| Formula | Space group | Case | Method | Average volume per atom [Å³/atom] | observed |
|---|---|---|---|---|---|
| bcc Mo | - | - | LDA | 15.1 | volume = 15.59 Å³/atom (diffraction) |
| tetragonal YC$_2$ | - | - | PBEsol | 13.5 | volume = 13.95 Å³/atom (diffraction) |
| cubic ZnSe | - | at 0.5 GPa | Stillinger-Weber (force field) | 22.6 | ZnSe (F-43m) at ambient pressure: volume = 22.76 Å³/atom (diffraction) |
| HfPd2In | Fm-3m | - | LDA | 16.7 | - |
| rock-salt RbH | Fm-3m | - | LDA | 24.2 | volume = 27.50 Å³/atom (diffraction) |
| fcc Ca | - | - | r²SCAN | 43.2 | volume = 43.93 Å³/atom (298 K, diffraction) |
| MgZnO$_2$ (magnesium zinc oxide) | P4/mmm | +1.2% biaxial strain in the (001) plane | MS2 | 9.7 | - |
| ZrInN$_2$ (zirconium indium nitride) | P4/mmm | - | PET-OMAD-S (machine-learned potential) | 12.4 | - |
| Nb$_3$Ru$_2$Al intermetallic | P4/mmm | - | PBEsol | 15.9 | - |
| CdP$_2$O$_6$ | P-31m | - | PET-OMat-S (machine-learned potential) | 10.1 | CdP2O6 (C2/c): volume = 13.41 Å³/atom (296 K, diffraction) |
| AgAl$_3$ intermetallic | P4/mmm | - | EAM (force field) | 16.6 | - |
| cubic Ti$_3$Sb | - | - | PBE | 17.7 | volume = 17.76 Å³/atom (diffraction) |